Calculated properties

We ran HSE06 on NbPd (space group P4/nmm) and found that its formation energy from the elements is -0.40 eV atom⁻¹.
We ran PET-OMat-S+D3(BJ) (machine-learned potential) on Ga$_{3}$AlAs$_{3}$Sb (space group R3m, No. 160) and found that its lowest zone-center optical phonon frequency (negative if imaginary) is 40.00 1/cm.
When AgCu$_{2}$SbO$_{4}$ (space group I$\bar{4}$2m, No. 121) is calculated with B1WC, the V/N is 13.4 A^3/atom.
When SrLaAg$_{2}$Ga$_{2}$ (space group P$\bar{3}$m1, No. 164) is calculated with vdW-DF-C09 (remark: doubtful: it relaxed to a cell whose proportions differ from the given one's by over 8%), the V/N is 24.1 A^3/atom.
We ran r²SCAN+D3(BJ) on MoSTe (space group Cm, No. 8) (+3% [010] uniaxial strain) and found that its longest center-to-vertex distance in the Mo coordination polyhedron is 2.734 Å and its average Poisson strain is -0.691 %.
When Cu$_{3}$Zn$_{2}$Al (space group Cmmm, No. 65) is calculated with r²SCAN+D3(BJ)-ATM+SOC, the density of states within about 0.2 eV of the Fermi energy is 0.190 states/eV per atom.
When CdZn$_{5}$STe$_{4}$Se (space group Cm, No. 8) is calculated with HSE06, the maximum zone-centre vibrational frequency of the computational cell is 290.2 1/cm and the enthalpy of mixing ΔH$_{mix}$ from the Cm end members CdZn$_{5}$SSe$_{5}$ and CdZn$_{5}$STe$_{5}$ is 10.54 meV per atom.
When Rb2MgI2Cl2 (space group I4/mmm) is calculated with AK13, the ⟨ε$_{∞}$⟩ is 2.369, the polarization-averaged long-wavelength refractive index is 1.539 and the optical birefringence (extraordinary minus ordinary) is -0.082.
We ran PET-OMat-S (machine-learned potential) on K$_{2}$ZnGeCl$_{6}$ (space group R3, No. 146) and found that its bulk modulus K is 8 GPa.
When Rb2TlAsO4 (space group Imm2) is calculated with LDA (remark: doubtful), the electron effective mass is 0.72 m_0.
When HfVSi$_{2}$O$_{7}$ (space group C2, No. 5) (at a pressure of 1.5 GPa) is calculated with PET-OMat-S (machine-learned potential), the lowest zone-center optical phonon frequency (negative if imaginary) is 133.6 1/cm.
Experiment gives CaGe2O5 (P-1) c = 6.862 Å (powder X-ray diffraction, on the paper's own axes). Experiment gives unstrained CaGe2O5 (phase not stated) a density of 4.86 g/cm³. We ran HSE06 on CaGe2O5 (space group P-1) (+2% biaxial strain in the (100) plane) and found that its length of lattice vector a is 5.421 Å, its unit-cell parameter b is 5.630 Å, its c is 7.043 Å, its theoretical density is 4.682 g/cc, its average nearest-neighbor distance is 1.848 Å and its shortest bond length from Ge to its first coordination sphere is 1.754 Å.